{"formula": "YB2C2", "sg": "I4/mcm", "experiment": "YB2C2 (P4/mbm): band gap 0 eV (a metal, no gap)", "xc": "HSE", "calculated electronic band gap [eV]": 0.00}